DFT results

Crystal & Space group & Case & Method & Remark & Computed energy gap [eV] & measured \\
\hline
gallium aluminum oxide GaAlO3 & I4/mcm, No. 140 & - & HSE06@PBE & - & 1.6 & GaAlO3 (alloy, R-3c): band gap = 6.45 eV (film, XPS energy-loss onset) \\
Cu3Au-type Mg3In & - & - & DFT-LDA & - & 0.0 & band gap = 0 eV (AuCu3 type, a metal, no gap) \\
calcium mercury chloride CaHgCl4 & - & free-standing 2D crystal & DFT (PBE) & - & 2.6 & - \\
ordered Sc0.5In0.5N & P-3m1, No. 164 & -1.2% uniaxial strain along [0001] & revTPSS & - & 0.8 & - \\
ScGe2SbTe5 & P3m1 & -2.4% biaxial strain in the (0001) plane & B3LYP & doubtful: the step to a band edge, which was taken from another method's bands, may not hold here & 1.1 & - \\
In2Ga2Se3Te & - & free-standing 2D crystal, +3% biaxial strain in its plane & DFT (PBEsol) & - & 1.0 & - \\
lanthanum yttrium gallium oxide LaYGa2O6 & P-3m1, No. 164 & on the lattice of LaYLu2O6 & HSE06@PBE & - & 2.7 & - \\
NbMnCoAl & F-43m & -1.5% biaxial strain in the (001) plane & PBEsol0 & doubtful: the step to a band edge, which was taken from another method's bands, may not hold here & 1.8 & - \\
cadmium zinc sulfide Cd5ZnS6 & R3, No. 146 & -2% biaxial strain in the (0001) plane & PBE0@PBE & - & 2.9 & - \\
yttrium indium nitride YIn2N3 & P-3m1, No. 164 & - & WC & - & 0.9 & - \\
sodium bismuth oxide NaBiO2 & P4mm, No. 99 & at 7.5 GPa & PW91 & - & 0.8 & - \\
barium lead phosphide Ba2PbP2 & P-4m2, No. 115 & - & HSE06 hybrid DFT & - & 0.2 & - \\